With LDA+U, we obtain for AlZnNO [Pca21, no. 29] a calculated minimum vertical band gap of 2.305 eV. Calculations on ordered Mg0.5Cd0.5S [R3m, no. 160] (at 1.5 GPa) with DFT-HSE06 yield a calculated minimum vertical band gap of 3.040 eV. Calculations on MoZnN2 [P63/mmc, no. 194] with DFT-HSE06 yield a calculated minimum vertical band gap of 2.364 eV. With r²SCAN+D4, we obtain for ordered ZnSe0.8Te0.2 [I-4m2, no. 119] a calculated minimum vertical band gap of 1.620 eV. With MN15-L, we obtain for Fr2AsOCl4F [I4mm] (-1.6% uniaxial strain along [001]) a calculated minimum vertical band gap of 2.480 eV. With DFT-HSE06, we obtain for Sc3RbK2Te6 [Cm, no. 8] a calculated minimum vertical band gap of 2.211 eV. Calculations on ullmannite-type IrSbSe [P213, no. 198] with evGW0@r²SCAN yield a calculated minimum vertical band gap of 1.776 eV. With DFT-HSE06, we obtain for MgZnO2 [P3m1] a calculated minimum vertical band gap of 3.517 eV. Measurements on MgZnO2 (alloy, P63mc) find a band gap of 4.5 eV (film). With HSE12s, we obtain for B3 zinc oxide a calculated minimum vertical band gap of 2.810 eV. In the lab, it shows a band gap of 3.27 eV (zinc blende). Calculations on Cu3VS3Se [R3m] with evGW0@r²SCAN yield a calculated minimum vertical band gap of 2.707 eV. With DFT-HSE06, we obtain for Sc3Cd3Sb3SeS2 [Cm, no. 8] (on the lattice of Cd3Sc3As3SeS2) a calculated minimum vertical band gap of 0.908 eV. Calculations on half-Heusler BiRhHf (on the lattice of HfRhSb) with rSCAN yield a calculated minimum vertical band gap of 1.056 eV. With DD-r²SCANH, we obtain for YKS2 [R-3m, no. 166] (+2% biaxial strain in the (11-20) plane) a calculated minimum vertical band gap of 4.862 eV. With HSEsol+SOC, we obtain for ordered InAs0.2Sb0.8 [R3m, no. 160] (on the lattice of Ga5AsSb4) (remark: doubtful: the gap is so narrow that the bands may be crossed or inverted) a calculated minimum vertical band gap of 0.078 eV. Calculations on SnAl2CdO6 [P-3m1, no. 164] with HSE06+D3(BJ) yield a calculated minimum vertical band gap of 0.488 eV and a hole effective mass (harmonic mean over directions) of 1.498 m₀. With GW (G0W0 from PBEsol), we obtain for BaSi4O9 [C2] (on the lattice of PbSi4O9) a calculated minimum vertical band gap of 7.018 eV. With DFT-PBEsol, we obtain for ScAl3N4 [P3m1] a calculated minimum vertical band gap of 3.031 eV. With DD-r²SCANH, we obtain for Ba4SbTe2I [I4/mmm, no. 139] (on the lattice of Ba4SbTe2Br) a calculated minimum vertical band gap of 1.571 eV. Calculations on MgZnS2 [P3m1] (at 4 GPa) with DFT-HSE06 yield a calculated minimum vertical band gap of 3.793 eV. With AM05, we obtain for LiBaN [I4mm, no. 107] a calculated minimum vertical band gap of 1.001 eV. With DFT-HSE06, we obtain for ordered In0.6Ga0.2Al0.2P [R3m, no. 160] a calculated minimum vertical band gap of 1.620 eV. Calculations on AlCdAsTe [R3m, no. 160] with PBEsol+D3(BJ) yield a calculated minimum vertical band gap of 0.281 eV. Calculations on ordered Cs0.5Rb0.5LiS [P4mm, no. 99] with DD-RSH-CAM yield a calculated minimum vertical band gap of 4.632 eV. With r²SCAN0+SOC, we obtain for Al4GaInN3P3 [Cm, no. 8] (-3% uniaxial strain along [100]) a calculated minimum vertical band gap of 2.382 eV, a ΔE vs. the undeformed cell of 8.065 meV atom⁻¹ and a σ (uniaxial, tension positive) of -5.455 GPa. Calculations on RbC2O2 [C2/m, no. 12] with DD-PBE0 yield a calculated minimum vertical band gap of 6.238 eV. Calculations on ordered Mg0.5Zn0.5S0.25Se0.75 [P3m1, no. 156] (+1% uniaxial strain along [11-20]) with v2-sregTM yield a calculated minimum vertical band gap of 1.894 eV. Calculations on ordered In0.25Al0.75Sb0.25As0.75 [Pm, no. 6] with TASK yield a calculated minimum vertical band gap of 1.709 eV. With DFT-PBEsol, we obtain for ordered Sc0.4Ga0.6N [Imm2, no. 44] (on the lattice of Sc2Al3N5) a calculated minimum vertical band gap of 2.608 eV. Calculations on Al5ScN6 [P31m, no. 157] with B3LYP yield a calculated minimum vertical band gap of 5.704 eV. With DD-RSH-CAM, we obtain for Sn2PtSe6 [P-31m] (+1.5% biaxial strain in the (0001) plane) a calculated minimum vertical band gap of 1.527 eV. Calculations on GeSbSe3 [R-3, no. 148] with HSE06+D3(BJ) yield a calculated minimum vertical band gap of 0.392 eV. Calculations on Lu4Se3O4 [Amm2, no. 38] with DFT-HSE06 (remark: doubtful: the k-mesh, or the interpolation on it, may be too coarse) yield a calculated minimum vertical band gap of 1.715 eV.